Computed values

tetragonal Cu1 Mn1 Zr4 in P4/mmm, No. 123 by DFT (LDA) => DOS within ~0.2 eV of EF 1.191 states/eV per atom
monoclinic Cd1 N3 Sb1 Zn1 in Cm, No. 8 by B3PW91 => calculated band-gap energy 1.28 eV
monoclinic Sc1 Zr5 in Cm, No. 8, under 1 GPa pressure by OFR2 (remark: doubtful: the average over energy may be far from the value at the Fermi level itself, and can even change the other way) => DOS within ~0.2 eV of EF 0.742 states/eV per atom
VNb2Mo4 in R3m by PET-OMAD-S (machine-learned potential) => lowest zone-center optical phonon frequency (negative if imaginary) 27.89 cm⁻¹
orthorhombic Cd1 Cu3 Mg2 Y3 in Amm2, No. 38 by r²SCAN+D3(BJ)-ATM => DOS within ~0.2 eV of EF 0.745 states/eV per atom
cubic Ta (elemental tantalum) in Im3̄m, No. 229, under biaxial strain of -0.5% in the (111) plane by LAK => atomic volume 18.9 A^3/atom [experimental value: unstrained Ta (Im-3m): volume = 18.06 Å³/atom (diffraction)]
trigonal Al2 In1 N2 Sb1 in P3m1, No. 156 by PET-OMAD-S (machine-learned potential) (remark: without LO-TO splitting) => highest Γ-point phonon frequency 667 cm⁻¹
tetragonal Ag2 Li1 Se4 Ta1 in I4̄, No. 82 by SG4 => atomic volume 25.1 A^3/atom
tetragonal Al1 Cu4 Y5 in P4/mmm, No. 123 by PET-OMat-S (machine-learned potential) => K0 67 GPa
monoclinic Ge4 Lu3 Sc1 in Cm, No. 8 by HSE12 => calculated band-gap energy 0.00 eV
orthorhombic N3 V1 Zr2 in Immm, No. 71, +1% axial strain in the [100] direction by DFT (LDA) => magnetization M 0.00 μ_B/atom
rhombohedral Mn3 O8 Sb1 Zn2 in R3̄m, No. 166 by DFT-PBEsol (remark: not the ground state) => K0 153 GPa
tetragonal Nb2 Ni1 Ru6 Ta3 in P4mm, No. 99 by DFT-HSE06 => atomic volume 15.1 A^3/atom
orthorhombic Ag₃PS₄ (silver orthothiophosphate) in Pmn2₁, No. 31 by B3LYP => calculated band-gap energy 2.59 eV [experimental value: optical gap = 2.43 eV (at room temperature, by diffuse reflectance)]
orthorhombic Gd3 O7 Ru1 in Cmcm, No. 63, under biaxial strain of -0.75% in the (010) plane by DFT-PBEsol (remark: doubtful: the gap is so narrow that the bands may be crossed or inverted) => calculated band-gap energy 0.02 eV
monoclinic Ag2 Se2 Si1 Te2 Zn1 in C2, No. 5, -2% axial strain in the [100] direction by DFT-r2SCAN => atomic volume 26.7 A^3/atom